Dion–Jacobson phase CsSr2Nb3O10: theory against experiment

### Lattice constant c
| source | value | notes |
|---|---|---|
| r2SCAN | 15.41 Å | calculated |
| measured | 15.414 Å | diffraction |

### Lattice constant a
| source | value | notes |
|---|---|---|
| r2SCAN | 3.944 Å | calculated |
| measured | 3.908 Å | diffraction |

### Volume
| source | value | notes |
|---|---|---|
| r2SCAN | 14.98 Å³/atom | calculated |
| HSE06 | 14.94 Å³/atom | calculated |
| SevenNet-l3i5 (machine-learned potential) | 15.69 Å³/atom | calculated |
| PBEsol | 14.78 Å³/atom | calculated |
| r2SCAN+D3(BJ)-ATM | 14.86 Å³/atom | calculated |
| measured | 14.71 Å³/atom | diffraction |